formula & symmetry & system & experiment & method & remark & result \\
\hline
MgCd2Zn3O6 & P31m & - & - & SevenNet-0 (machine-learned potential) & - & bulk modulus K 114 GPa \\
CdMgTe2 & P3m1 & - & - & HSE06@PBE & - & theoretical band-gap energy 2.1 eV \\
Mn$_{3}$Ca$_{2}$O$_{8}$ & C2/m, No. 12 & chromium atom occupying a manganese lattice site (Cr$_{\mathrm{Mn}}$) (site 2 of 2), 1 of 6 replaced & - & DFT (PBEsol) & - & theoretical largest eigenvalue gap in the neighborhood of the Fermi level 0.334 eV; theoretical energy separation between the highest filled and lowest empty states 0.334 eV \\
ZrSnS2Se2 & P3m1 & Ga substituting for Sn, 1 in 4 & - & AM05 & - & theoretical largest eigenvalue gap in the neighborhood of the Fermi level 0.378 eV; theoretical energy separation between the highest filled and lowest empty states 0.000 eV \\
InTaScC & P6$_{3}$mc, No. 186 & neutral missing scandium atom (v$_{\mathrm{Sc}}$), referenced to the elemental phases, 32 atoms per supercell, biaxial ε$_{∥}$ = +0.8% in (0001) & - & DFT (PBE) & doubtful: it includes the strain energy of another functional's geometry & E$_{f}$ 4.3 eV \\
Sn$_{4}$CuPd$_{3}$ & P-3m1, No. 164 & - & - & DFT (PBE) & - & lattice parameter a 4.100 angstrom; lattice parameter c 11.17 angstrom; crystal density 8.758 g/cm3; nearest-neighbor distance averaged over all atoms 2.735 angstrom; minimum interatomic distance 2.710 angstrom \\
BaCr2As2 & I4/mmm & - & - & DFT (PBE) & not the ground state & net magnetization 0.9 μB per atom \\
ordered Sn$_{0.75}$Si$_{0.25}$ & P3m1, No. 156 & (11-20) slab, 8.8 Å slab, dangling bonds saturated with H & - & PBE+D3(BJ) & doubtful: it includes the strain energy of another functional's geometry & surface energy γ relative to the bulk crystal and gas-phase H$_{2}$ 0.459 J/m2 \\
RhO2 & P42/mnm & (110) surface, 12.7 Å film & - & optB88-vdW & - & electronic density of states near the Fermi level (within about 0.2 eV) 0.788 states/eV per atom \\
LaCo2Ge2 & I4/mmm & - & - & CHGNet 0.3.0 (machine-learned potential) & - & mean atomic volume 17 Å³/atom \\
D022 Ni$_{3}$Nb & - & (100) slab, film 3.6 angstroms in thickness & - & DFT (PBEsol) & - & electronic density of states near the Fermi level (within about 0.2 eV) 1.509 states/eV per atom \\
VTiO$_{4}$ & P-42$_{1}$m, No. 113 & (100) slab, film 4.6 angstroms in thickness & - & r2SCAN meta-GGA & - & electronic density of states near the Fermi level (within about 0.2 eV) 0.250 states/eV per atom; spin polarisation near the Fermi level 100 %; highest spin magnetic moment among all atomic sites 0.944 μ_B \\
ordered In$_{0.5}$Al$_{0.5}$As$_{0.5}$Sb$_{0.5}$ & P3m1, No. 156 & tellurium atom occupying an antimony lattice site (Te$_{\mathrm{Sb}}$), 1 of 9 replaced & - & DFT (PBEsol) & doubtful: it includes the strain energy of another functional's geometry & substitution energy -0.1 eV \\
orthorhombic SnAg$_{3}$ & - & (100) slab, film 4.9 angstroms in thickness & - & r²SCAN+D3(BJ)+SOC & doubtful: it includes the strain energy of another functional's geometry & surface energy σ 1.0 J/m2 \\
ordered In$_{0.75}$Al$_{0.125}$Ga$_{0.125}$Se & P-42m, No. 111 & - & - & HSE06 hybrid DFT & doubtful: the step to a band edge, which was taken from another method's bands, may not hold here & theoretical band-gap energy 0.0 eV \\
Nb$_{2}$BiTaLi$_{4}$O$_{12}$ & R3, No. 146 & - & - & DFT (PBEsol) & - & E$_{f}$ -2.3 eV atom⁻¹ \\
ScInAl6N8 & Cm & - & - & DFT (PBEsol) & - & average distance from In to its 4 nearest neighbors 2.103 angstrom; average distance from Sc to its 4 nearest neighbors 2.043 angstrom \\
ordered In$_{0.2}$Ga$_{0.4}$Al$_{0.4}$Sb & R3m, No. 160 & - & - & DFT (PBE) & doubtful: the gap is so narrow that the bands may be crossed or inverted & theoretical band-gap energy 0.1 eV \\
Ru$_{2}$YSi$_{2}$ & I4/mmm, No. 139 & - & a = 4.158, c = 9.546 Å (ThCr2Si2-type body-centered tetragonal, quoted experimental structure) & DFT (PBEsol) & - & lattice parameter a 4.136 angstrom; lattice parameter c 9.506 angstrom; crystal density 7.090 g/cm3; nearest-neighbor distance averaged over all atoms 2.514 angstrom; minimum interatomic distance 2.355 angstrom \\
MgSiO3 & C2/m & (100) surface, 20.7 Å film & - & revPBE+D3(BJ) & - & ionization potential 6.4 eV \\
C15 Co$_{2}$Zr & - & - & - & r2SCAN meta-GGA & - & electronic density of states near the Fermi level (within about 0.4 eV) 1.199 states/eV per atom \\
MoN & P6$_{3}$/mmc, No. 194 & neutral missing molybdenum atom (v$_{\mathrm{Mo}}$) (site 1 of 2), 32 atoms per supercell & - & RPBE & - & electronic density of states near the Fermi level (within about 0.4 eV) 0.377 states/eV per atom \\
CoPt & R-3m & - & CoPt (P4/mmm): ordered moment 1.7 μB (powder, for Co, neutron diffraction) & rev-vdW-DF2 & - & electronic density of states near the Fermi level (within about 0.2 eV) 1.033 states/eV per atom; Fermi velocity averaged over the Fermi surface 3.999 10⁵ m/s; spin polarisation near the Fermi level -62.71 %; highest spin magnetic moment among all atomic sites 1.811 μ_B \\
ordered InP$_{0.5}$As$_{0.5}$ & R3m, No. 160 & (11-20) slab, film 8.6 angstroms in thickness & - & PBE+D3(BJ) & - & theoretical band-gap energy 1.1 eV \\